In2Al3N5 (Cmc21) by r2SCAN -> formation energy -1.00 eV per atom
Cd3Ni2Mn3O8 (C222) by r²SCAN+U (remark: the magnetic order is undecided) -> net magnetic moment 0.31 μB per atom
Be19SiO2N10 (P6_3/mmc) by r2SCAN -> shear modulus 166 GPa, Young's modulus 390 GPa
BiAlO3 (Pna21) by G0W0 with spin-orbit coupling -> theoretical band gap 4.84 eV
InMo3F12 (R-3) by the RPA on formation and cohesion (on r²SCAN's orbitals) -> cohesive energy by the RPA 4.30 eV per atom
Mn2CoGe (Cm) by r2SCAN -> largest atomic moment 3.55 μB, magnetisation 0.00 T, size of the spin polarisation at Fermi level 0.00 %, lead of parallel spins over the best other order -34 meV per magnetic atom [lab value: Mn2CoGe (F-43m): saturation moment per atom 0.7475 μB (polycrystal, 5 K, SQUID)]
AlIr4MnB2 (R-3m) by r2SCAN -> density 14.70 g/cm³, energy above competing phases 116 meV/atom, cohesive energy 6.40 eV/atom, states at Fermi level 0.33 per eV per atom
MnBa2F7 (C2/c) by r²SCAN+U -> formation energy -3.68 eV per atom
Ba2Sb2Te3 (R-3m) by r²SCAN+rVV10 (remark: without spin-orbit coupling) -> theoretical band gap 0.00 eV
Pd5As3 (P2_1/m) by r²SCAN+rVV10 -> volume 16.0 Å³ per atom
cubic double perovskite OsScBa2O6 by r2SCAN -> volume 13.6 Å³ per atom
Al7C (P321) by r2SCAN -> density 2.85 g/cm³, energy above competing phases 74 meV/atom, cohesive energy 4.08 eV/atom, states at Fermi level 0.28 per eV per atom
WNbSrO6 (Pmn2_1) by r2SCAN -> formation energy -2.84 eV per atom
Sn2ScSbS6 (P-1) by HSE06+D3 -> net magnetic moment 0.00 μB per atom
IrLaSi (P2_13) by r2SCAN -> theoretical band gap 0.00 eV [lab value: band gap 0 eV (IrLaSi (ZrOS) type, a metal, no gap)]
Mn4LuLaGe4 (P4/mmm) by r2SCAN -> density 7.36 g/cm³, energy above competing phases 4 meV/atom, cohesive energy 4.24 eV/atom, states at Fermi level 0.50 per eV per atom
Fe8MgCa4O17 (C2) by r²SCAN+U -> density 4.28 g/cm³, energy above competing phases 16 meV/atom
Al3SbO6 (C2/m) by r²SCAN+rVV10 -> formation energy -2.87 eV per atom
Be4MgCaP4 (P2/m) by r2SCAN -> density 2.46 g/cm³, energy above competing phases 9 meV/atom, cohesive energy 3.96 eV/atom
Sr2MnO3 (Pnma) by HSE06 -> theoretical band gap 3.34 eV
Be3ZnP2N6 (P1) by r2SCAN -> bulk modulus 220 GPa
PtSrSe2 (C2/m) by r2SCAN -> formation energy -1.23 eV per atom
Ga4Ni3V12N4S (R3), (2-1-13) face, NSP calculation by r2SCAN -> surface energy 2.46 J/m²
KSiNH4F14 (P1) by r2SCAN -> shear modulus 5 GPa, Young's modulus 13 GPa